DFT results

We ran GGA-PBEsol on the (11-20) surface of In2PAs [R3m] (4.2 Å film) and found that its electron affinity is 3.64 eV.
When a freestanding sheet of boron nitride [P-6m2] (4-layer slab) is calculated with SCAN (remark: doubtful), the electron affinity is 1.28 eV. Measurements on BN (cubic, F-43m) find an electron affinity of -0.3 eV.
When rutile-type silica(001) surface (5.4 Å thin film) is calculated with HSE06@PBE, the electron affinity is 3.07 eV. When SiO2 (phase not stated) is measured, the electron affinity is 0.9 eV.
When tetragonal silicon disulfide(110) surface (9.5 Å thin film) is calculated with GGA-PBEsol, the electron affinity is 4.01 eV.
When a sheet of Hf2ZrS3Se3 is calculated with DFT-LDA, the electron affinity is 5.37 eV.
When half-Heusler RuNbSb(110) surface (8.7 Å thin film) is calculated with HSE06@PBE, the electron affinity is 3.92 eV.
When the (10-10) surface of wurtzite InN [P63mc] (15.5 Å film) is calculated with GGA-PBE, the electron affinity is 4.97 eV. When InN (P63mc) is measured, the electron affinity is 5.7 eV.
We ran GGA-PBEsol on ordered Mg$_{0.5}$Zn$_{0.5}$O(11-20) surface [P3m1] (6.5 Å thin film) and found that its electron affinity is 3.61 eV.
We ran WC on antifluorite magnesium germanide(111) surface (14.7 Å thin film) and found that its electron affinity is 2.90 eV.
We ran GGA-PBEsol on the (001) surface of YInN2 [I41/amd] (11.6 Å film) and found that its electron affinity is 3.76 eV.
We ran WC on calcium chromate(110) surface [I4$_1$/amd] (7.8 Å thin film) (remark: doubtful) and found that its electron affinity is 4.95 eV.
We ran GGA-PBEsol on ordered Ge$_{0.5}$Si$_{0.5}$O$_2$(100) surface [P-42$_1$m] (8.6 Å thin film) and found that its electron affinity is 5.45 eV.
When a freestanding sheet of GeBi$_2$Te$_4$ [R-3m] (thickness 1 layer) is calculated with rev-vdW-DF2, the electron affinity is 4.36 eV.
When a freestanding sheet of ordered MoSe$_{0.5}$S$_{1.5}$ is calculated with HSE03, the electron affinity is 4.12 eV.
When lithium metagermanate(100) surface [Cmc2$_1$] (9.6 Å thin film) is calculated with GGA-PBEsol, the electron affinity is 2.46 eV.
We ran GGA-PBEsol on Si$_3$Ge$_2$Sn(11-20) surface [P3m1] (4.0-Å-thick slab passivated with hydrogen) and found that its electron affinity is 3.06 eV.
When chalcopyrite lithium indium telluride(110) surface (4.6 Å thin film) is calculated with HSE, the electron affinity is 3.64 eV.
When the (100) surface of GaPO4 [I-4] (7.4 Å film) is calculated with GGA-PBE, the electron affinity is 5.26 eV.
We ran r²SCAN on a film with its surfaces parallel to the (100) planes of barium hydride chloride (ca. 9 Å thick) and found that its electron affinity is 0.93 eV.
When the (100) surface of InGa4As5 [I-4] (13.7 Å film) is calculated with HSE, the electron affinity is 4.01 eV.
When a freestanding sheet of orthorhombic germanium selenide (2-layer slab) is calculated with HSE, the electron affinity is 3.36 eV. Experimentally, GeSe (Pnma) has an electron affinity of 4.27 eV (ionisation energy less the band gap).
When a freestanding sheet of Bi$_2$Te$_2$S [R3m] (2-layer slab) is calculated with r²SCAN (remark: doubtful), the electron affinity is 4.03 eV.
When the (10-11) surface plane of SnGe$_2$ (tin germanide) [P-3m1] (10.3-Å-thick slab passivated with hydrogen) is calculated with GGA-PBEsol, the electron affinity is 4.33 eV.
We ran GGA-PBEsol on a freestanding sheet of Bi$_5$SbTe$_3$Se$_6$ (remark: doubtful) and found that its electron affinity is 4.79 eV.